Calculated properties

r2SCAN meta-GGA run on Hf4CN3 in R-3m, no. 166, oxygen-for-nitrogen substitution (site 1 of 2), 1 of 12 replaced finished: substitution energy E_sub = -1.17 eV
DFT (PBE) run on Li2CS2O in Cc (remark: doubtful: it includes the strain energy of another functional's geometry) finished: energy relative to the composition-weighted average of Li2CO3 and Li2CS3 in their C2/c forms = 46.45 meV atom⁻¹
DFT (PBE) run on NbMoN2 in P3m1, no. 156 finished: average volume per atom = 10.5 Å³/atom
revPBE+D3(BJ) run on alpha-PbO2-type SnO2(010) surface, 5.8-Å-thick slab finished: electron affinity = 6.08 eV [experiment: SnO2 (P42/mnm): electron affinity 4.9 eV]
PET-MAD-S 1.6 (machine-learned potential) run on PdCuSn2 in R3 finished: K_0 = 90 GPa
DFT-LDA run on Pb3S2Se in P-3m1 finished: average volume per atom = 25.7 Å³/atom
r2SCAN meta-GGA run on GaAlSb2 in R3m, (11-20) surface, 11.0 Å film finished: electron affinity = 4.08 eV
DFT-LDA run on Si3CGe2 in Cm, no. 8, neutral antisite germanium on the carbon sublattice, 30 atoms per supercell, pure elements as reference (remark: doubtful: it includes the strain energy of another functional's geometry) finished: defect formation energy = -1.07 eV
WC run on M'-YTaO4 in P2/c, Cl substituting for O (4-fold site), 1 in 16 finished: total magnetization of the cell = 1 μB, largest local spin magnetic moment μ_spin = 0.491 μB
SevenNet-0+D3(BJ) (machine-learned potential) run on La2YNbO7 in Ama2, no. 40 finished: ΔH_f = -3.38 eV/atom
r2SCAN meta-GGA run on Rb2O in R-3m, no. 166 (remark: doubtful: it includes the strain energy of another functional's geometry) finished: ΔH_f = -1.04 eV/atom [experiment: Rb2O (Fm-3m): formation enthalpy -339 kJ/mol (298 K)]
TPSS run on PbSb2O6 in P-31m, no. 162 finished: calculated energy gap = 2.02 eV [experiment: band gap 3.54 eV (powder, UV-vis diffuse reflectance)]
r2SCAN meta-GGA run on IrWO5 in Amm2, no. 38 finished: density of states within about 0.4 eV of the Fermi energy = 0.249 states/eV per atom
r²SCAN0 run on ordered Zr0.5Ti0.5O2(100) surface in Pmma, no. 51, 9.7-Å-thick slab finished: valence band maximum below the vacuum level = 8.06 eV
r2SCAN meta-GGA run on Heusler Ru2FeSn(110) surface, 6.5-Å-thick slab (remark: doubtful: it includes the strain energy of another functional's geometry) finished: surface energy σ = 2.01 J/m²
DFT (PBE) run on RuNiAl6(11-20) surface in P-6m2, no. 187, 4.2-Å-thick slab finished: work function φ = 4.51 eV